Computed values

K2NaBi [P6_3/mmc]; DFT-LDA; lowest q = 0 optical phonon frequency ν_opt (minus sign if imaginary): 34.97 cm-1
MgKCl3 [R-3]; PET-OMAD-S (machine-learned potential); average volume per atom: 26 A^3/atom
YIr2Si2 [P4/nmm]; r2SCAN meta-GGA; unit-cell parameter a: 4.111 Å; length of lattice vector c: 9.830 Å; theoretical density: 10.58 g/cm³; avg. NN distance r_NN: 2.539 Å; shortest center-to-vertex distance in the Si coordination polyhedron: 2.364 Å; largest Si–ligand distance in the first coordination shell: 2.423 Å [experimental value: a = 4.072, c = 9.72 Å (293 K, diffraction)]
ZrTiPd2Si2 [R3m]; HSE06 hybrid DFT; calculated band-gap energy: 1.1 eV